DFT results

Calculations on SnSr3Se in P3m1 with MACE-MPA-0 (machine-learned potential) yield a lowest optical phonon at the zone centre (negative if imaginary) of 31.94 cm⁻¹.
With DFT-PBEsol, we obtain for Nb3TaAs2P2 in Cm (+0.75% biaxial strain in the (010) plane) an energy relative to the unstrained cell of 1.387 meV/atom and a mean in-plane stress, positive in tension of 2.042 GPa.
With AM05, we obtain for beryllium (Be) in P63/mmc (+0.8% biaxial strain in the (0001) plane) (remark: doubtful; without LO-TO splitting) a highest zone-center phonon of 803 cm-1.
With LDA (VWN), we obtain for ZrSnS2Te2 in P-6m2 a density of states within about 0.2 eV of the Fermi level of 0.380 states/eV per atom.
Calculations on VIn2PO8 in Amm2 (+1.2% biaxial strain in the (001) plane) with DFT-PBEsol yield an electron effective mass of 0.53 m_e.
Calculations on a sheet of NbS2 with DFT (LDA) yield a density of states within about 0.2 eV of the Fermi level of 0.874 states/eV per atom.
When unstrained CdF2 (Fm-3m) is measured, the highest zone-centre phonon is 315 cm⁻¹ (300 K, Raman scattering). Calculations on fluorite CdF2 in Fm-3m (-1.2% biaxial strain in the (001) plane) with DFT-PBEsol (remark: without LO-TO splitting) yield a highest zone-center phonon of 318 cm-1.
Calculations on Zn2HgTe3 in P63mc with HSE06@PBE yield a theoretical smallest direct gap of 1.125 eV.
Calculations on copper(II) selenide (CuSe) in P63/mmc with PBEsol+D3(BJ) (remark: doubtful: it includes the strain energy of another functional's geometry) yield an energy relative to the Cmcm structure of -33.41 meV/atom.
Calculations on Ni3Co5Fe8 in P2/m (-0.8% biaxial strain in the (001) plane) with MACE-MPA-0 (machine-learned potential) (remark: doubtful: it relaxed to a cell whose proportions differ from the given one's by over 8%) yield a volume of 11.6 Å³/atom.
Calculations on Mn2SeTe in C222 (+2% uniaxial strain along [001]) with DFT-PBEsol yield a largest spin moment on one atom of 3.868 μB, an energy relative to the unstrained cell of 0.626 meV/atom and a uniaxial stress, positive in tension of 0.402 GPa.
In experiments on unstrained NiO (Fm-3m), the band gap is 3.6 eV (direct). Calculations on nickel oxide (NiO) in Fm-3m (+0.8% biaxial strain in the (110) plane) with DFT (r2SCAN) (remark: not the ground state) yield a theoretical band gap of 0.76 eV.
With HSE06@PBE, we obtain for Al2InP3 in Imm2 a theoretical smallest direct gap of 2.366 eV.
Calculations on CuZnO2 in R-3m (at 12 GPa) with DFT-PBE yield a magnetic moment of 0.25 μB/atom.
With DFT (LDA), we obtain for Ni3Pt2Co3 in P4mm (remark: doubtful) a density of states within about 0.2 eV of the Fermi level of 1.144 states/eV per atom and a spin polarisation near the Fermi level of -52.12 %.
Calculations on Cu9Ni in P-6m2 (-1% uniaxial strain along [11-20]) with DFT-PBEsol yield a mean transverse strain of 0.292 %.
Calculations on cesium magnesium bromide (CsMgBr3) in P63/mmc with DFT-PBE yield a volume of 35.0 Å³/atom.
With MACE-MPA-0+D3(BJ) (machine-learned potential), we obtain for CaZn2P2 in P-3m1 a lowest optical phonon at the zone centre (negative if imaginary) of 97.89 cm⁻¹.
With DFT-PBEsol, we obtain for NbLi4KO5 in P-1 (+3% biaxial strain in the (001) plane, other dimensions held) a theoretical smallest direct gap of 3.908 eV.
With SevenNet-0+D3(BJ) (machine-learned potential), we obtain for Al2InGaSe6 in R3 a bulk modulus of 78 GPa.
With PET-OMat-S (machine-learned potential), we obtain for FePt3 in P4/mmm (-0.8% uniaxial strain along [100]) an energy relative to the unstrained cell of 0.424 meV/atom and a uniaxial stress, positive in tension of -1.142 GPa.
Calculations on Zn3CdO4 in Pm (-3% biaxial strain in the (001) plane) with DFT (r2SCAN) yield an electron effective mass of 0.14 m_e.
With RPBE, we obtain for PbSi in I-4m2 a density of states within about 0.2 eV of the Fermi level of 0.484 states/eV per atom and a mean Fermi velocity of 11.66 10⁵ m/s.
With DFT (LDA), we obtain for WPI in P-6m2 a formation energy of 0.11 eV/atom.
As measured, unstrained BaTiO3 (Amm2) has a volume of 12.85 Å³/atom (diffraction). Calculations on barium titanate (BaTiO3) in Amm2 (+3% uniaxial strain along [100]) with DFT-PBE yield a volume of 13.4 Å³/atom.
With revPBE, we obtain for Rb3CsSe6 in Cm a theoretical band gap of 0.79 eV.
With DFT-PBE, we obtain for D022 niobium trialuminide (at 3 GPa) (remark: doubtful) a resistivity times mean free path, ρλ (along c) of 64.65 10⁻¹⁶ Ω m².
Calculations on Sn2Ge3SSe4 in Cm (+1% biaxial strain in the (001) plane) with DFT (r2SCAN) yield an energy relative to the unstrained cell of 1.466 meV/atom and a mean in-plane stress, positive in tension of 1.013 GPa.
With revTPSS, we obtain for SnSiO4 in Cmmm (-1.5% biaxial strain in the (001) plane) an energy relative to the unstrained cell of 6.483 meV/atom and a mean in-plane stress, positive in tension of -6.701 GPa.
In the lab, LuRbS2 (R-3m) shows a volume of 26.25 Å³/atom (293 K, diffraction). With DFT-PBE, we obtain for LuRbS2 in R-3m a volume of 26.6 Å³/atom.
With PET-MAD-S 1.6 (machine-learned potential), we obtain for LiNa4F5 in I4/mmm (-2% biaxial strain in the (001) plane) a volume of 11.1 Å³/atom.
With HSEsol, we obtain for Ti3HfO8 in P2 a theoretical band gap of 4.16 eV.